scandium indium aluminum nitride (Sc4InAl3N8) in R3m; N12; electron effective mass 0.36 m0
Pb4SSe3 in Pm-3m; r²SCAN+SOC (remark: doubtful: it includes the strain energy of another functional's geometry); E_mix (ref. PbSe and PbS, both Fm-3m) 9.262 meV/atom
Mo2RhPt intermetallic in Pmmm; DFT (r2SCAN); mass per unit volume 13.72 g/cm^3; mean nearest-neighbour (NN) spacing 2.660 angstrom; lattice parameter a 2.714 angstrom; cell parameter along the b axis 4.019 angstrom; lattice constant c 5.436 angstrom; ⟨d⟩ from the Pt site to its 12 NNs 2.777 angstrom
NNaSeSr2 in P4/mmm; DFT (PBEsol); atomic volume 23.6 Å3/atom
MoCo4Al3 intermetallic in P4/mmm; DFT (LDA); ΔE_f -0.45 eV per atom
B3 calcium telluride; hybrid DFT (HSE06); atomic volume 44.6 Å3/atom [measured: CaTe (Fm-3m): volume 31.93 Å³/atom (diffraction)]
GaAlAsSb in P3m1, at 2 GPa; DFT (PBEsol); min. optical phonon freq. at Γ (imag. as negative) 42.49 cm⁻¹; average lattice thermal conductivity at 300 K 24.17 W/m-K; κ_L (⊥ c, 300 K) 26.55 W/m-K; lattice thermal conductivity in the c direction at 300 K 19.41 W/m-K; average κ_L at 300 K (isotopically pure) 24.62 W/m-K
AgZnInTe3 in P1; HISS; computed band-gap energy 1.37 eV
InNaSeTe in I2_12_12_1; DFT (PBEsol); ε(0) 9.5
Cd5SSe3Te in Imm2; Stillinger-Weber (force field); Hill shear modulus 29.06 GPa; E_VRH 73.40 GPa; Poisson's ratio (Hill) 0.263; v_L (polycrystal) 4.004 km/s; polycrystalline transverse sound velocity 2.271 km/s; θ_D from elastic constants 246.8 K
V4AuC2S in P-6m2; r²SCAN+D3(BJ); ΔE_f -0.70 eV per atom
dhcp palladium in P6_3/mmc, under uniaxial strain of +0.8% in the [11-20] direction; GFN1-xTB (tight binding); min. optical phonon freq. at Γ (imag. as negative) 38.27 cm⁻¹
Cs3NbO2S2 in Imm2; PBEsol+DMFT; computed band-gap energy 3.60 eV
Sr2Se5S in P1; DFT (r2SCAN) (remark: doubtful); orientationally averaged electronic relative permittivity ε_r,∞ 6.633; directionally averaged long-wavelength refractive index 2.575
TaFePtPd intermetallic in I-4m2, -2% (001) biaxial strain; HSEsol; total magnetic moment per atom 0.54 μB per atom
Cd5Se4Te in I4/m; DFT (LDA); density of electronic states g(E) within roughly 0.4 eV on either side of the Fermi level 0.376 states/eV per atom
YPdAu4 intermetallic in R3m; optB86b-vdW; atomic volume 18.9 Å3/atom
MgSc2SiO6 in I4/m; MACE-MPA-0 (machine-learned potential) (remark: without LO-TO splitting); highest phonon wavenumber at q = 0 (without LO–TO splitting) 907 cm⁻¹
Li4AuNI2 in Immm; PBEsol+U (remark: without LO-TO splitting); highest phonon wavenumber at q = 0 (without LO–TO splitting) 667 cm⁻¹
Hf3VC4 in I4/mmm; BEEF-vdW; atomic volume 11.7 Å3/atom
scandia (Sc2O3) in C2/m; DFT (PBEsol) (remark: without LO-TO splitting); highest phonon wavenumber at q = 0 (without LO–TO splitting) 665 cm⁻¹ [measured: Sc2O3 (Ia-3): highest zone-centre phonon 669 cm⁻¹ (powder, Raman)]
zincblende cadmium sulphide in F-43m, under uniaxial strain of -1.5% in the [111] direction; Stillinger-Weber (force field); energy difference ΔE with respect to the unstrained lattice 1.959 meV/atom; uniaxial stress (tension positive) -1.684 GPa
barium lead zirconium oxide (BaPbZr2O6) in Imm2; HLE16; computed smallest valence-to-conduction band gap at the same k-point 3.727 eV
Ca2LiNaPSb in Pm; DFT (LDA) (remark: doubtful: it includes the strain energy of another functional's geometry); ΔE_f -0.86 eV per atom